| compound | symmetry | theory | remark | result | experiment |
|---|---|---|---|---|---|
| CdAlSbS | R3m | HSE06 | - | calculated least direct gap 1.05 eV | - |
| ZnC4H2O4·2H2O | P21/c, #14 | HSE06 | - | calculated least direct gap 4.13 eV | - |
| Sr3Ga2O6 | I4/mmm | HSEsol | - | calculated least direct gap 3.66 eV; calculated band gap with spin-orbit coupling 2.92 eV; density 5.70 g/cm³; energy above competing phases 13 meV/atom | - |
| Ba4PtTi3O12 | R-3m | HSE06 | - | calculated least direct gap 3.33 eV | - |
| La2ZnO4 | Cmce, #64 | HSE06 | - | calculated least direct gap 3.28 eV; calculated band gap with spin-orbit coupling 3.29 eV | - |
| Ga4SnC4 | P63mc, #186 | HSE06 | - | calculated least direct gap 1.91 eV; calculated band gap with spin-orbit coupling 1.35 eV | - |
| thortveitite-type In2Ge2O7 | C2/m, #12 | HSE06 | - | calculated least direct gap 3.89 eV; calculated band gap with spin-orbit coupling 3.90 eV; density 5.67 g/cm³; energy above competing phases -27 meV/atom | band gap = 4.43 eV |
| Mg2SeS | R-3m | HSEsol | - | calculated least direct gap 3.73 eV; density 3.57 g/cm³; energy above competing phases 12 meV/atom | - |
| B20 OsSi | - | HSE06 | - | calculated least direct gap 1.19 eV; calculated band gap with spin-orbit coupling 0.77 eV | band gap = 0.34 eV (cubic FeSi type, 300 K), band gap = 0.34 eV (direct) |
| Y6TeO12 | R-3, #148 | HSE06 | - | calculated least direct gap 4.91 eV; calculated band gap with spin-orbit coupling 4.76 eV | - |
| Na2CuTaSe4 | C2/c, #15 | r2SCAN | - | calculated least direct gap 2.17 eV | - |
| Y3MoO6 | R-3 | HSE06 | - | calculated least direct gap 3.26 eV | - |
| LiYSiO4 | Pnma, #62 | HSE06 | - | calculated least direct gap 6.67 eV; calculated band gap with spin-orbit coupling 6.63 eV | - |
| ordered GaSe0.5S0.5 | Pnma, #62 | HSE06 | - | calculated least direct gap 2.12 eV | - |
| LiCaAlF6 | P-31c | HSE06 | - | calculated least direct gap 10.36 eV | band gap = 12.65 eV (single crystal, synchrotron VUV reflection and luminescence excitation spectra) |
| orthorhombic DyRhO3 | - | HSE06 | 4f levels left out | calculated least direct gap 2.65 eV; calculated band gap with spin-orbit coupling 2.63 eV | - |